Simulation summary

LiAuS (Fddd) by r2SCAN meta-GGA => volume 19.1 A^3/atom; vs measured: volume = 18.69 Å³/atom (153 K, diffraction)
rhombohedral C2N2NbZr3 (R-3m) by r2SCAN meta-GGA => Drude plasma energy 6.2 eV, RMS Fermi speed 0.77 ×10⁶ m/s, electronic density of states N(E_F) for both spin directions 0.30 per eV per atom, dimensionless electron–phonon coupling (EPC) strength λ 0.73, transport electron-phonon coupling constant 0.90, phonon energy at 50% of the integrated transport EPC strength λ_tr 26 meV
cubic BiCoTi (F-43m) by r2SCAN meta-GGA (remark: signs depend on the cell's orientation) => piezoelectric modulus d14 -34.1 pC/N
IrAsS4 (C2/m), at 300 K by r2SCAN+rVV10 => a-axis lattice thermal conductivity 8.6 W/(m·K), b-axis lattice thermal conductivity 38 W/(m·K), phonon thermal conductivity parallel to c 33 W/(m·K)
orthorhombic Nb4SiTe4 (Pbam) by r2SCAN+rVV10 => u_rms(Nb) along a at 298 K 0.080 angstrom, rms displacement of Nb along the b axis at 298 K 0.082 angstrom, rms displacement of Nb along c at 298 K 0.070 angstrom, u_rms(Si) along a at 298 K 0.080 angstrom, rms displacement of Si along the b axis at 298 K 0.080 angstrom, rms displacement of Si along c at 298 K 0.065 angstrom
tetragonal lanthanum vanadate (P4/nbm) by r2SCAN meta-GGA => dE_g/dT due to thermal expansion at room temperature 0.01 meV/K, ΔE_g from zero-point lattice expansion -5 meV, band gap shift at room temperature due to zero-point and thermal lattice expansion -2 meV
monoclinic ordered CuBSe1.5S0.5 (C2) by r2SCAN with spin–orbit coupling => 900 K intrinsic carrier concentration 2.2e+15 cm⁻³
TlDyS2 (R-3m), at 300 K by r2SCAN+rVV10 => median mean free path of heat carriers 12 nm, median phonon group velocity (heat-carrying modes) 1.9 km/s, median lifetime of heat-carrying phonons 6.4 ps
triclinic Li2C6H4O8S2·2H2O (P-1), conduction electrons by r2SCAN with spin–orbit coupling (remark: The electrons are so heavy that they may hop rather than move in bands, which the calculation assumes) => Seebeck coefficient at room temperature and a carrier concentration of 1e+18 cm⁻³ -700 μV/K, Seebeck coefficient at room temperature and a carrier concentration of 1e+19 cm⁻³ -502 μV/K, Seebeck coefficient at room temperature and a carrier concentration of 1e+20 cm⁻³ -304 μV/K, Seebeck coefficient at room temperature and a carrier concentration of 1e+21 cm⁻³ -108 μV/K
selenospinel CuRh2Se4 by r2SCAN meta-GGA => room-temperature resistivity 220.0 μΩ-cm
rhombohedral Ag3S3Y (R-3), conduction electrons by HSE06 with spin–orbit coupling => Seebeck coefficient at 900 K and a carrier concentration of 1e+18 cm⁻³ -601 μV/K, Seebeck coefficient at 900 K and a carrier concentration of 1e+19 cm⁻³ -406 μV/K, Seebeck coefficient at 900 K and a carrier concentration of 1e+20 cm⁻³ -236 μV/K, Seebeck coefficient at 900 K and a carrier concentration of 1e+21 cm⁻³ -122 μV/K
monoclinic CaMg3O12Si4 (C2) by r2SCAN meta-GGA => elastic modulus c44 83.3 GPa, elastic modulus c55 44.7 GPa, elastic modulus c66 70.6 GPa, elastic modulus c15 27.0 GPa, elastic modulus c25 21.0 GPa, elastic modulus c35 31.7 GPa
orthorhombic Al3NiY (Pnma) by r2SCAN meta-GGA => Drude plasma energy 3.6 eV, RMS Fermi speed 0.50 ×10⁶ m/s, logarithmic moment ω_ln of the Eliashberg function 21 meV, root-mean-square phonon energy ħω_2 weighted by electron–phonon coupling 24 meV, λ⟨(ħω)²⟩ 160 meV², energy below which phonons contribute 50% of the EPC constant λ 22 meV
orthorhombic O13P4Y2 (C2221), conduction electrons by r2SCAN with spin–orbit coupling => Seebeck coefficient at 600 K and a carrier concentration of 1e+18 cm⁻³ -509 μV/K, Seebeck coefficient at 600 K and a carrier concentration of 1e+19 cm⁻³ -313 μV/K, Seebeck coefficient at 600 K and a carrier concentration of 1e+20 cm⁻³ -133 μV/K, Seebeck coefficient at 600 K and a carrier concentration of 1e+21 cm⁻³ -13 μV/K
Lu2MoO6 (I-42m) by r2SCAN meta-GGA (remark: signs depend on the cell's orientation) => piezoelectric modulus d14 -7.7 pC/N, piezoelectric modulus d36 -1.5 pC/N
GdB3O6 (C2/c), at 600 K by r2SCAN meta-GGA => cubic-to-harmonic force ratio in percent at classical thermal displacements 17, 4ph percentage of the scattering rate of heat-carrying modes 20, coherence contribution to lattice thermal conductivity in percent 29